{"compound": "CoB (cobalt monoboride)", "space_group": "Pnma", "system": "(001)-oriented surface, 5.9 Å film", "method": "DFT (PBE)", "⟨dNN⟩ [Å]": 1.887, "z_max − z_min of the slab's atomic positions [Å]": 4.587, "shortest interatomic distance [Å]": 1.717}
{"compound": "LaSi2NbO8", "space_group": "I-4m2", "method": "DFT (PBEsol)", "G_VRH [GPa]": 67.76, "E_Hill [GPa]": 181.2, "c11 [GPa]": 337.2, "c12 [GPa]": 52.31, "c13 [GPa]": 123.7}
{"compound": "rock-salt lead telluride", "system": "neutral Pb self-interstitial, 32-atom cell, Te-rich", "method": "DFT (PBE)", "formation energy [eV]": 3.12}
{"compound": "Cr4AlCuS8", "space_group": "F-43m", "system": "neutral C in an interstitial position, 28-atom cell", "method": "vdW-DF", "calculated largest energy gap near the Fermi level [eV]": 0.444, "calculated energy of the lowest unoccupied state relative to the highest occupied state [eV]": 0.444}
{"compound": "SnZrTe4", "space_group": "P-3m1", "system": "substitutional Nb on the Sn site, 1 in 4", "method": "rev-vdW-DF2", "density of states N(E) averaged over approximately EF ± 0.4 eV [states/eV per atom]": 0.488}
{"compound": "rock-salt potassium fluoride", "method": "HSE06@PBE", "calculated Eg (direct) [eV]": 8.443, "measured": "band gap 11.0 eV (NaCl structure, approximate value)"}
{"compound": "Mg3Zn5O8", "space_group": "Imm2", "system": "Bi substituting for Mg (site 2 of 3), 1 in 6", "method": "PBE+D3(BJ)", "ΔE_sub [eV]": 5.42}
{"compound": "AlInO3", "space_group": "P63/mmc", "system": "neutral Al vacancy defect, 30-atom cell, from the pure elements", "method": "DFT (PBEsol)", "formation energy [eV]": 12.02}
{"compound": "alpha-Sr2VO4", "space_group": "I4/mmm", "system": "(001) surface, 6.4 Å film", "method": "revPBE", "net spin moment [μB/atom]": 0.12}
{"compound": "Ga2NAs", "space_group": "Pmn21", "system": "(100)-oriented surface, 5.4 Å film", "method": "PBEsol+D3(BJ)", "CBM depth below vacuum [eV]": 4.29}
{"compound": "Co4W4B2AsP", "space_group": "Pm", "method": "MACE-MPA-0 (machine-learned potential)", "S-wave velocity of the polycrystalline material [km/s]": 3.041, "Debye temperature (elastic) [K]": 451.2}
{"compound": "MoNbN2", "space_group": "P3m1", "system": "substitutional Ta on the Nb site (site 2 of 2), 1 in 8", "method": "DFT-LDA", "remark": "doubtful: it includes the strain energy of another functional's geometry", "ΔE_sub [eV]": 0.05}
{"compound": "rock-salt hafnium carbide", "space_group": "Fm-3m", "system": "(001)-oriented surface, 16.1 Å film", "method": "DFT-LDA", "remark": "doubtful: it includes the strain energy of another functional's geometry", "specific surface energy [J m-2]": 2.13, "measured": "HfC (phase not stated): mean surface energy 2.13 J/m² (1723 K, multiphase equilibrium)"}
{"compound": "TaSiC2", "space_group": "P63mc", "system": "(10-10) surface, 13.9 Å film", "method": "DFT (PBEsol)", "density of states N(E) averaged over approximately EF ± 0.2 eV [states/eV per atom]": 0.250}
{"compound": "Al2Cu2Ti3", "space_group": "I4mm", "system": "substitutional Pt on the Cu site (site 2 of 2), 25% Pt", "method": "r2SCAN meta-GGA", "unit-cell parameter a [Å]": 2.901, "average nearest-neighbor distance at the 12-coordinate dopant site [Å]": 2.741, "relative change in volume per atom [%]": 1.670}
{"compound": "Mo5Ta3", "space_group": "Im-3m", "method": "MACE-MPA-0 (machine-learned potential)", "K0 [GPa]": 285}
{"compound": "Ga2Co", "space_group": "P4/mmm", "system": "(001)-oriented surface, 22.8 Å film", "method": "r2SCAN meta-GGA", "remark": "doubtful: it includes the strain energy of another functional's geometry", "specific surface energy [J m-2]": 1.30}
{"compound": "AuNi", "space_group": "C2/m", "system": "(001)-oriented surface, 8.6 Å film", "method": "DFT (PBEsol)", "⟨dNN⟩ [Å]": 2.517, "z_max − z_min of the slab's atomic positions [Å]": 7.048, "shortest interatomic distance [Å]": 2.426}
{"compound": "Rb2Se3", "space_group": "Cmc21", "system": "(110)-oriented surface, 12.5 Å film", "method": "PBE+D3", "CBM depth below vacuum [eV]": 2.63}
{"compound": "Co2SbAsS2", "space_group": "P21", "method": "PET-OMat-S (machine-learned potential)", "K0 [GPa]": 124}
{"compound": "zinc-blende InSb", "space_group": "F-43m", "system": "(110) surface, 11.7 Å film", "method": "SevenNet-l3i5 (machine-learned potential)", "specific surface energy [J m-2]": 0.30}
{"compound": "ordered W0.5Mo0.5Te2", "space_group": "Pmmn", "method": "DFT-LDA", "remark": "doubtful: it includes the strain energy of another functional's geometry", "E_f [eV/atom]": -0.19}
{"compound": "Sb2SeTe2", "space_group": "R3m", "method": "PBE+D3(BJ)", "cell volume per atom [Å³/atom]": 29.5, "measured": "Sb2SeTe2 (R-3m): volume 30.32 Å³/atom (302 K, diffraction)"}
{"compound": "MnSb2F12", "space_group": "P-1", "method": "DFT-LDA", "remark": "doubtful", "direction-averaged hole mass mh (harmonic mean) [m₀]": 5.012}